Computed values

| Compound | Symmetry | Case | Theory | Remark | Result | expt. |
|---|---|---|---|---|---|---|
| SiO₂ | P6₂22, No. 180 | at 5 GPa | DFT-PBE | - | electron effective mass m* 0.52 m_e | SiO2 (amorphous): electron mass 0.5 m_e (film, tunnelling effective mass, thermally grown thin oxide, Fowler-Nordheim tunnelling) |
| HfW₂TiO₈ | Cmm2, No. 35 | +1.5% biaxial strain in the (001) plane | DFT-PBE | - | electronic density of states near the Fermi level (within about 0.4 eV) 0.412 states/eV per atom; E_strain 5.161 meV atom⁻¹; mean in-plane stress σ∥ (positive = tensile) 5.126 GPa | - |
| Bi₃P | Cm, No. 8 | - | AM05 | doubtful | electronic density of states near the Fermi level (within about 0.2 eV) 0.058 states/eV per atom | - |
| Ba₂Ru₂N₃F₃ | Fmm2, No. 42 | +0.8% uniaxial strain along [100] | DFT (LDA) | - | electronic density of states near the Fermi level (within about 0.2 eV) 0.197 states/eV per atom | - |
| graphite (C) | P6₃/mmc, No. 194 | +0.5% biaxial strain in the (0001) plane | DFT (LDA) | - | volume per atom 8.7 Å^3/atom | unstrained C (P63/mmc): volume 8.82 Å³/atom (diffraction) |
| Li₄MgPbO₄ | C2/m, No. 12 | - | DFT-PBEsol | - | density 4.649 g/cm3; ⟨dNN⟩ 1.967 Å; unit cell dimension a 10.65 Å; b 3.519 Å; c-axis lattice parameter 6.439 Å; conventional unit-cell parameter β 106.9 deg | - |
| MgGa2As2 | Cmmm | - | PBE+D3 | - | theoretical energy band gap 0.00 eV | - |
| TaNbW₂C₄ | P2/m, No. 10 | - | DFT-PBE | - | volume per atom 10.9 Å^3/atom | - |
| Sn₄GeS₃Te₂ | Cm, No. 8 | +1.5% uniaxial strain along [010] | DFT-PBEsol | - | volume per atom 25.7 Å^3/atom | - |
| naquite (FeSi) | - | +1% biaxial strain in the (111) plane, other dimensions held | DFT-PBE | - | E_strain 3.454 meV atom⁻¹; mean in-plane stress σ∥ (positive = tensile) 5.122 GPa | - |
| Si₈C₇Ge | P3m1, No. 156 | - | rev-vdW-DF2 | - | formation energy per atom -0.12 eV per atom | - |
| Mg₇Ti | P6̄m2, No. 187 | -0.75% biaxial strain in the (0001) plane | EAM (force field) | - | E_strain 0.778 meV atom⁻¹; mean in-plane stress σ∥ (positive = tensile) -0.784 GPa | - |